DFT results

We ran LDA on CrCoAs (space group P4/nmm) (+4.5% biaxial strain in the (001) plane, other dimensions held) and found that its average DOS within approximately ±0.2 eV of the Fermi level is 1.188 states/eV per atom, its electron spin polarization in an energy window around EF is 63.72 %, its largest atomic spin magnetic moment is 2.057 μ_B, its strain-induced change in total energy is 60.89 meV/atom and its mean in-plane stress σ∥ (positive = tensile) is 15.86 GPa. When Sn₄C₃Ge (space group P3m1, trigonal) (+0.75% [0001] uniaxial strain) is calculated with LDA, the average DOS within approximately ±0.2 eV of the Fermi level is 0.252 states/eV per atom. We ran BLYP on TiCr₂Ge₆ (space group C222, orthorhombic) (biaxially strained by -1.5% in the (001) plane) (remark: doubtful) and found that its average DOS within approximately ±0.2 eV of the Fermi level is 0.442 states/eV per atom and its electron spin polarization in an energy window around EF is -0.53 %. We ran revPBE on CrTiCN (space group R3m, rhombohedral) and found that its average DOS within approximately ±0.2 eV of the Fermi level is 0.547 states/eV per atom, its average Fermi velocity is 3.137 10⁵ m/s, its electron spin polarization in an energy window around EF is 42.56 % and its largest atomic spin magnetic moment is 2.269 μ_B. We ran PBE on GaP (space group P63/mmc) and found that its average DOS within approximately ±0.2 eV of the Fermi level is 0.342 states/eV per atom. When Cs₂LiMnF₆ (space group Fm3̄m, cubic) is calculated with r²SCAN+rVV10, the average DOS within approximately ±0.2 eV of the Fermi level is 0.481 states/eV per atom, the electron spin polarization in an energy window around EF is 100 % and the largest atomic spin magnetic moment is 3.760 μ_B. When Ga2SbCl (space group P-6m2) (at 1 GPa) is calculated with LDA, the average DOS within approximately ±0.2 eV of the Fermi level is 0.274 states/eV per atom. We ran PBEsol on Cu2CdSnO4 (space group P-3m1) (-0.75% biaxial strain in the (0001) plane) (remark: doubtful: the average over energy may be far from the value at the Fermi level itself, and can even change the other way) and found that its average DOS within approximately ±0.2 eV of the Fermi level is 0.428 states/eV per atom. We ran r²SCAN on NbVN2 (space group Imm2) and found that its average DOS within approximately ±0.2 eV of the Fermi level is 0.116 states/eV per atom. We ran PBE on TiAs (space group F4̄3m, cubic) and found that its average DOS within approximately ±0.2 eV of the Fermi level is 1.066 states/eV per atom, its average Fermi velocity is 2.668 10⁵ m/s and its relative total energy (P63/mmc phase taken as zero) is 642.4 meV/atom. When half-Heusler DyPtBi (biaxially strained by -1% in the (001) plane) is calculated with PBE (remark: doubtful: the cells may be in different spin or electronic states, so their differences needn't come from the stated change), the average DOS within approximately ±0.2 eV of the Fermi level is 2.094 states/eV per atom, the average Fermi velocity is 0.765 10⁵ m/s, the electron spin polarization in an energy window around EF is -89.02 %, the largest atomic spin magnetic moment is 4.721 μ_B, the strain-induced change in total energy is -31.54 meV/atom and the mean in-plane stress σ∥ (positive = tensile) is -1.317 GPa. When L12 PdCu₃ (space group Pm3̄m, cubic) is calculated with PBEsol, the average DOS within approximately ±0.2 eV of the Fermi level is 0.386 states/eV per atom and the average Fermi velocity is 6.147 10⁵ m/s. We ran r²SCAN on CoNiGe2 (space group Pmc21) (+1% uniaxial strain along [010]) and found that its average DOS within approximately ±0.2 eV of the Fermi level is 0.285 states/eV per atom. We ran PBE on HfTiN (space group Pmn21) (+2.4% uniaxial strain along [010]) (remark: doubtful: the average over energy may be far from the value at the Fermi level itself, and can even change the other way) and found that its average DOS within approximately ±0.2 eV of the Fermi level is 0.487 states/eV per atom. We ran PBEsol on ZrTiCo₂Si₄ (space group Pm, monoclinic) (biaxially strained by +1% in the (100) plane) and found that its average DOS within approximately ±0.2 eV of the Fermi level is 0.514 states/eV per atom, its strain-induced change in total energy is 2.613 meV/atom and its mean in-plane stress σ∥ (positive = tensile) is 3.151 GPa. We ran LDA on TaMo₃C₄ (space group Pm3̄m, cubic) (lattice fixed to that of TaV₃C₄) (remark: doubtful) and found that its average DOS within approximately ±0.2 eV of the Fermi level is 0.499 states/eV per atom. When HfTaC₂ (space group P4/mmm, tetragonal) is calculated with revPBE, the average DOS within approximately ±0.2 eV of the Fermi level is 0.271 states/eV per atom. When HfC (space group Fm3̄m, cubic) (lattice fixed to that of TaC) is calculated with AM05, the average DOS within approximately ±0.2 eV of the Fermi level is 0.136 states/eV per atom, the G_Hill is 248.9 GPa, the Young's modulus E in the Hill approximation is 616.5 GPa, the elastic constant C11 is 862.6 GPa, the elastic constant C12 is 158.3 GPa and the elastic constant C44 is 196.7 GPa. Experiment gives unstrained HfC (B1 NaCl, Fm-3m) a shear modulus of 195 GPa (298 K), a C11 of 500 GPa (298 K) and a C12 of 114 GPa (298 K). Experiment gives unstrained HfC (Fm-3m) a C44 of 180 GPa. Experiment gives unstrained HfC (rocksalt, Fm-3m) a Young's modulus of 420 GPa (298 K). We ran r²SCAN on TaN (space group F4̄3m, cubic) (lattice fixed to that of HfN) and found that its average DOS within approximately ±0.2 eV of the Fermi level is 0.675 states/eV per atom and its average Fermi velocity is 3.657 10⁵ m/s. We ran PBEsol on VGeSi (space group Fdd2) (-0.75% uniaxial strain along [100]) and found that its average DOS within approximately ±0.2 eV of the Fermi level is 0.592 states/eV per atom, its strain-induced change in total energy is 0.728 meV/atom and its σ (uniaxial, tension positive) is -2.322 GPa. We ran PBE on Ti₂ZrMoC₄ (space group C2/m, monoclinic) ((001) biaxial strain, ε∥ = -1.5%, ε⊥ = 0) and found that its average DOS within approximately ±0.2 eV of the Fermi level is 0.337 states/eV per atom, its strain-induced change in total energy is 10.74 meV/atom and its mean in-plane stress σ∥ (positive = tensile) is -10.56 GPa. When LiCu₄PAs₂ (space group P4/mmm, tetragonal) is calculated with optB86b-vdW, the average DOS within approximately ±0.2 eV of the Fermi level is 0.508 states/eV per atom. We ran PBEsol on W₃Pt (space group Pm3̄m, cubic) and found that its average DOS within approximately ±0.2 eV of the Fermi level is 0.742 states/eV per atom and its average Fermi velocity is 6.304 10⁵ m/s. When TaSi₃Ge₄ (space group P4̄m2, tetragonal) is calculated with SCAN, the average DOS within approximately ±0.2 eV of the Fermi level is 0.501 states/eV per atom. We ran PBEsol on TiPt₂NiSi₄ (space group Pm, monoclinic) (biaxially strained by -1% in the (010) plane) and found that its average DOS within approximately ±0.2 eV of the Fermi level is 0.564 states/eV per atom, its strain-induced change in total energy is 1.697 meV/atom and its mean in-plane stress σ∥ (positive = tensile) is -1.866 GPa. When NbWSe₃Te (space group P3m1, trigonal) (biaxially strained by +3% in the (0001) plane) is calculated with r²SCAN+rVV10, the average DOS within approximately ±0.2 eV of the Fermi level is 0.512 states/eV per atom, the strain-induced change in total energy is 23.57 meV/atom and the mean in-plane stress σ∥ (positive = tensile) is 5.347 GPa. We ran LDA on Pt₃Se₄Te₂ (space group C2/m, monoclinic) (under an applied pressure of 0.5 GPa) (remark: doubtful) and found that its average DOS within approximately ±0.2 eV of the Fermi level is 0.302 states/eV per atom. When WTaTe4 (space group P-6m2) is calculated with LDA, the average DOS within approximately ±0.2 eV of the Fermi level is 0.539 states/eV per atom. When CoNiCu₂ (space group P4mm, tetragonal) is calculated with PBEsol, the average DOS within approximately ±0.2 eV of the Fermi level is 0.722 states/eV per atom, the electron spin polarization in an energy window around EF is -53.33 %, the largest atomic spin magnetic moment is 1.575 μ_B, the isotropically averaged Drude plasma energy is 5.832 eV, the free-carrier plasma energy in the ab plane is 5.948 eV and the ωp ∥ c is 5.593 eV. We ran PBEsol on DyNbS₄ (space group I4̄m2, tetragonal) (under an applied pressure of 2 GPa) (remark: doubtful) and found that its average DOS within approximately ±0.2 eV of the Fermi level is 1.136 states/eV per atom. We ran PBE on Ni and found that its average DOS within approximately ±0.2 eV of the Fermi level is 1.588 states/eV per atom, its average Fermi velocity is 2.962 10⁵ m/s, its electron spin polarization in an energy window around EF is -78.97 % and its largest atomic spin magnetic moment is 0.680 μ_B. Experiment gives Ni (Fm-3m) an ordered moment of 0.62 μB (for Ni, neutron scattering). When ZrSnSe₄ (space group Cmmm, orthorhombic) (under an applied pressure of 4.5 GPa) is calculated with rev-vdW-DF2, the average DOS within approximately ±0.2 eV of the Fermi level is 0.223 states/eV per atom.